Calculated properties

| Crystal | Symmetry | Case | experimental value | Method | Remark | Result |
|---|---|---|---|---|---|---|
| HgCd3STe3 | Pm | -0.5% biaxial strain in the (100) plane | - | Stillinger-Weber (force field) | - | E_strain 0.438 meV atom⁻¹; ⟨σ∥⟩ (tension positive) -0.440 GPa |
| Ag3Na2Cl5 | C2/m | - | - | GGA-PBEsol | - | minimum first-shell distance around Na 2.773 Å; longest Na–neighbour distance in the first coordination sphere 2.814 Å |
| CdSnO2 | P4mm | at 1 GPa | - | CHGNet 0.3.0+D3(BJ) (machine-learned potential) | doubtful: it relaxed to a cell whose proportions differ from the given one's by over 8%; without LO-TO splitting | ω_max(Γ) 354 cm^-1 |
| gamma-Si3N4 | Fd-3m | at 8 GPa | Si3N4 (cubic spinel, Fd-3m) at ambient pressure: band gap 4.8 eV (powder, soft X-ray absorption and emission spectroscopy) | PBE+D4 | - | calculated VBM–CBM gap 3.51 eV |
| NiSb | Fm-3m | - | NiSb (P63/mmc): formation enthalpy -70.6 kJ/mol (give or take 0.019, at 298 K, by direct synthesis calorimetry) | GGA-PBE | - | heat of formation 0.00 eV/atom |
| MoRu9 | P-6m2 | -1% biaxial strain in the (0001) plane | - | GGA-PBEsol | - | average DOS within approximately ±0.2 eV of the Fermi level 0.834 states/eV per atom; ⟨σ∥⟩ (tension positive) -7.367 GPa |
| wurtzite AlN | P63mc | - | electronic permittivity 4.6 | LDA | - | average high-frequency dielectric constant 4.473 |
| Co2ZrSi2 | I4/mmm | -1.5% uniaxial strain along [110] | - | GGA-PBEsol | - | average transverse strain 0.336 % |